DFT results

PET-OMAD-S (machine-learned potential) run on tetragonal MgO in P42/mnm finished: mean atomic volume = 12.5 A^3/atom [measured: MgO (Fm-3m): volume 9.44 Å³/atom (diffraction)]
MS-PBEl run on ZnAl2O4 spinel, biaxial ε_∥ = -3%, (110) plane finished: mean atomic volume = 9.3 A^3/atom [measured: unstrained ZnAl2O4 (Fd-3m): volume 9.44 Å³/atom (diffraction)]
DFT-PBEsol run on tetragonal HfCo2B2 in I4/mmm finished: mean atomic volume = 9.9 A^3/atom
SOGGA run on cubic HfFeIrIn in F-43m finished: mean atomic volume = 15.5 A^3/atom
rVV10 run on NO2 in Im-3, at 2 GPa finished: mean atomic volume = 11.5 A^3/atom [measured: NO2 (Im-3) at ambient pressure: volume 12.94 Å³/atom (100 K, diffraction)]
DFT (r2SCAN) run on orthorhombic Mn5Cu in Cmmm (remark: doubtful: the cell isn't fully relaxed) finished: mean atomic volume = 13.5 A^3/atom
vdW-DF-cx run on tetragonal Ti2V2C3 in I4/mmm finished: mean atomic volume = 10.6 A^3/atom
DFT (r2SCAN) run on rhombohedral SrThBr6 in R-3 finished: mean atomic volume = 38.0 A^3/atom
hybrid DFT (HSE06) run on trigonal ScZrSnC in P-3m1 finished: mean atomic volume = 18.0 A^3/atom
r2SCAN+D3(BJ)-ATM run on trigonal NbW3CN3 in P3m1 finished: mean atomic volume = 10.4 A^3/atom
PET-MAD-S 1.6+D3(BJ) (machine-learned potential) run on monoclinic Cu2ZnSiS4 in Pc, biaxial ε_∥ = +0.75%, (001) plane finished: mean atomic volume = 17.8 A^3/atom [measured: unstrained Cu2ZnSiS4 (Pmn21): volume 18.26 Å³/atom (296 K, diffraction)]
DFT-PBEsol run on TiW2Ru in Immm finished: mean atomic volume = 15.0 A^3/atom
DFT (r2SCAN) run on orthorhombic ScNbO4 in Cmc21 finished: mean atomic volume = 12.7 A^3/atom
BEEF-vdW run on TaTi2S5Se in P3m1 (remark: doubtful: it relaxed to a cell whose proportions differ from the given one's by over 8%) finished: mean atomic volume = 21.6 A^3/atom
DFT-PBEsol run on TaPt in P4/nmm, +1.5% biaxial strain in the (100) plane finished: mean atomic volume = 16.6 A^3/atom
hybrid DFT (HSE06) run on monoclinic BaLaTeS in C2/m finished: mean atomic volume = 32.8 A^3/atom
DFT (r2SCAN) run on zinc-blende MgSe, biaxial ε_∥ = +2%, (110) plane finished: mean atomic volume = 26.8 A^3/atom
PET-MAD-S 1.6 (machine-learned potential) run on Nb6MoW3 in Amm2 finished: mean atomic volume = 17.3 A^3/atom
GFN1-xTB (tight binding) run on rhombohedral ordered In0.6Ga0.4P0.8Sb0.2 in R3m finished: mean atomic volume = 25.9 A^3/atom
r2SCAN+SOC run on trigonal GaGeSb in P-3m1 finished: mean atomic volume = 27.0 A^3/atom
r2SCAN+rVV10 run on orthorhombic LaNiAl2 in Cmcm finished: mean atomic volume = 19.7 A^3/atom
SOGGA11 run on tetragonal ordered Al0.5In0.5N in P-4m2, +2% axial strain in the [100] direction finished: mean atomic volume = 12.9 A^3/atom
DFT (r2SCAN) run on orthorhombic Mg3TaN3 in Cmcm, biaxial ε_∥ = +2%, (100) plane finished: mean atomic volume = 13.4 A^3/atom
PET-OMat-S (machine-learned potential) run on cubic Ca2Si in Fm-3m finished: mean atomic volume = 30.6 A^3/atom
hybrid DFT (HSE06) run on tetragonal CuNb2Sb3 in P-4m2, +0.75% axial strain in the [001] direction finished: mean atomic volume = 19.6 A^3/atom
PET-OMAD-S (machine-learned potential) run on SrCaMgBiSb in Cmc21 finished: mean atomic volume = 31.1 A^3/atom
TM run on rhombohedral CsAgBr2 in R-3m finished: mean atomic volume = 32.6 A^3/atom [measured: CsAgBr2 (Cmcm): volume 33.86 Å³/atom (diffraction)]
DFT-PBEsol run on antiperovskite Fe3PdN finished: mean atomic volume = 10.9 A^3/atom
GFN1-xTB (tight binding) run on SnSi3 in Pmmn, -0.75% biaxial strain in the (010) plane finished: mean atomic volume = 23.9 A^3/atom
DFT (r2SCAN) run on Ta8Al in I4/mmm, +1% biaxial strain in the (001) plane finished: mean atomic volume = 18.0 A^3/atom
DFT (r2SCAN) run on tetragonal Co2HfGa in P4/mmm finished: mean atomic volume = 13.4 A^3/atom
DFT-PBEsol run on SrCa5O6 in C2/m finished: mean atomic volume = 14.1 A^3/atom